Simulation summary

With DFT-r2SCAN, we obtain for LaRhGe₃ (space group I4mm) (constrained to the LaCoGe₃ lattice) a mean distance to the nearest neighbour of 2.544 Å and a mean distance from the Rh site to its 5 nearest neighbours of 2.398 Å.
With DFT-r2SCAN, we obtain for MgRhSi (space group P6̄2m) a formation energy of -0.59 eV/atom.
With PET-OMAD-S (machine-learned potential), we obtain for InAl₃P₃Sb (space group Pmm2) (biaxial ε_∥ = -1.5%, (001) plane) a volume of 23.2 Å³/atom.
As measured, TiNiGa (P-62m) has a volume of 14.08 Å³/atom (diffraction). With DFT-r2SCAN, we obtain for TiNiGa (space group P6̄2m) a volume of 13.6 Å³/atom.
With DFT-r2SCAN, we obtain for ZrSi₂CGe₂ (space group Imm2) (biaxial ε_∥ = -3%, (100) plane) a calculated band gap of 0.00 eV.
With DFT-PBEsol, we obtain for NaHg₂GaS₄ (space group I4̄2m) a volume of 24.1 Å³/atom.
Calculations on Mg3ZnO4 (space group C2/m) (at 3 GPa) with DFT-r2SCAN yield a lattice constant a of 9.829 Å, a lattice constant b of 2.967 Å, a lattice constant c of 5.135 Å, a density of 4.557 g/cm³, a mean distance to the nearest neighbour of 2.087 Å and a shortest distance from Mg to its first shell of neighbours of 2.079 Å.
With DFT-PBEsol, we obtain for Cd₃STe₂ (space group Cm) a lattice constant a of 7.665 Å, a lattice constant b of 4.438 Å, a lattice constant c of 10.88 Å, a density of 5.606 g/cm³, a mean distance to the nearest neighbour of 2.663 Å and a mean distance from Te to its 4 nearest neighbours of 2.777 Å.
Calculations on NaKAuP (space group Ama2) with DFT-PBEsol yield a volume of 24.6 Å³/atom.
Calculations on MgTi5 (space group P-6m2) (at 15 GPa) with DFT-HSE06 (remark: without LO-TO splitting) yield a highest zone-center phonon frequency of 347 cm-1.
Calculations on SrNiSi (space group P4/nmm) (biaxial ε_∥ = -1%, (001) plane) with DFT-PBEsol yield a density of states within about 0.2 eV of the Fermi level of 0.585 states/eV per atom, an energy relative to the unstrained cell of 1.380 meV/atom and a mean in-plane stress, positive in tension of -0.939 GPa.
Calculations on PdAuPtSn₂ (space group P3m1) (constrained to the PdAuNiSn₂ lattice) with DFT-r2SCAN (remark: without LO-TO splitting) yield a highest zone-center phonon frequency of 221 cm-1.
Calculations on zinc diphosphide (ZnP₂) (space group P3̄m1) with rVV10 yield a lowest optical phonon at the zone centre (negative if imaginary) of 110.6 cm⁻¹.
With DFT-r2SCAN, we obtain for Mo₃Ru₂Cu (space group P4/mmm) a volume of 14.3 Å³/atom.
Calculations on Pb2TeBr2 (space group R-3m) (on the lattice of Pb2TeI2) with DD-RSH-CAM yield a calculated smallest direct gap of 2.684 eV.
With DFT-PBEsol, we obtain for AlB2-type yttrium diboride a formation energy of -0.63 eV/atom.
Calculations on HfNb₃N₄ (space group Pmmm) (constrained to the HfZr₃N₄ lattice) with DFT (LDA) yield a density of states within about 0.2 eV of the Fermi level of 0.498 states/eV per atom.
With DFT-PBEsol, we obtain for Ta₄C₂SiGe (space group P6̄m2) a volume of 13.7 Å³/atom.
With DFT-HSE06, we obtain for HfCuAl (space group P6̄m2) a calculated band gap of 0.00 eV.
Calculations on Al₂MoVN₄ (space group P3m1) with DFT (LDA) (remark: doubtful: it includes the strain energy of another functional's geometry) yield a formation energy of -1.16 eV/atom.
Calculations on Pt₃Ni₂Cd (space group P4/mmm) with DFT-PBEsol (remark: without LO-TO splitting) yield a highest zone-center phonon frequency of 243 cm-1.
With HISS, we obtain for Rh₃Sn (space group I4/mmm) (biaxial ε_∥ = -3%, (100) plane) a volume of 14.3 Å³/atom.
With DFT-r2SCAN, we obtain for CaNiF₆ (space group R3̄) a formation energy of -2.68 eV/atom.
Calculations on VMoPtNi (space group Pmmm) with DFT-PBEsol yield a phonon-limited resistivity at 300 K of 19.5 μΩ cm.
With BEEF-vdW, we obtain for inverse perovskite La₃SnN a volume of 26.9 Å³/atom.
With r2SCAN+D3(BJ)+SOC, we obtain for CsNaLiTaS₄ (space group I4̄) (at 4 gigapascals) a volume of 24.1 Å³/atom.
With DFT-PBEsol, we obtain for Zr₃Ir₆FeCo₂ (space group C2/m) (remark: not the ground state) an energy of mixing from ZrIr2Co and ZrIr2Fe in the P4/mmm structure of -1.183 meV/atom, a Poisson's ratio (Hill average) of 0.277, a longitudinal speed of sound in a polycrystal of 5.317 km/s, a transverse speed of sound in a polycrystal of 2.953 km/s and an elastic Debye temperature of 401.9 K.
With MACE-MPA-0 (machine-learned potential), we obtain for MoCuAl₄ (space group P4/mmm) (remark: doubtful: it relaxed to a cell whose proportions differ from the given one's by over 8%) a volume of 16.8 Å³/atom.
Experiment gives Ti2Co (Fd-3m) a volume of 12.70 Å³/atom (diffraction). With HISS, we obtain for Ti₂Co (space group I4/mmm) a volume of 14.8 Å³/atom.
With r2SCANh, we obtain for YScO₄ (space group Cm) (biaxial ε_∥ = +1%, (010) plane) a calculated smallest direct gap of 5.103 eV.
With DFT-HSE06, we obtain for Ru₅Ge (space group P3̄m1) (remark: doubtful: the cell is unstable against strain in DFT) an elastic constant C11 of 365.0 GPa, an elastic constant C12 of 415.6 GPa, an elastic constant C13 of 150.8 GPa, an elastic constant C33 of 514.3 GPa and an elastic constant C44 of 16.74 GPa.
Calculations on Be3ZnSe4 (space group P-43m) (at 5 GPa) with vdW-DF3-opt1 (remark: without LO-TO splitting) yield a highest zone-center phonon frequency of 588 cm-1.